First-principles data

1. Ba2SrHf3O9 (Cmmm): GGA-PBEsol volume 14.1 Å³ per atom
2. trigonal Li$_2$InGaO$_4$ (#164): GGA-PBE volume 12.5 Å³ per atom
3. rhombohedral Li$_2$CuAlAs$_2$ (#160): GGA-PBEsol volume 16.7 Å³ per atom
4. cubic SnGe (#216): PET-OMAD-S (machine-learned potential) volume 28.5 Å³ per atom
5. Hf1 Nb1 O4 (I-4m2, #119): GGA-PBEsol volume 13.4 Å³ per atom
6. rhombohedral GaAlO$_3$ (#155): GGA-PBEsol volume 9.2 Å³ per atom
7. tetragonal V$_5$S$_4$ (#87): PET-OMat-S (machine-learned potential) volume 14.2 Å³ per atom [experimental value: volume = 14.47 Å³/atom (diffraction)]
8. triclinic Na$_2$CuAgCo$_4$O$_8$ (#2): revPBE volume 10.2 Å³ per atom
9. tetragonal TaMo$_4$ (#87): PET-OMAD-S (machine-learned potential) volume 15.7 Å³ per atom
10. hexagonal HfFe$_6$Ge$_6$ (#191): GGA-PBEsol (remark: not the ground state) volume 12.9 Å³ per atom [experimental value: volume = 13.48 Å³/atom (diffraction)]
11. In3GaS6 (R3): GGA-PBE volume 21.8 Å³ per atom
12. TaTiMo10 (I4/mmm): EAM (force field) volume 15.9 Å³ per atom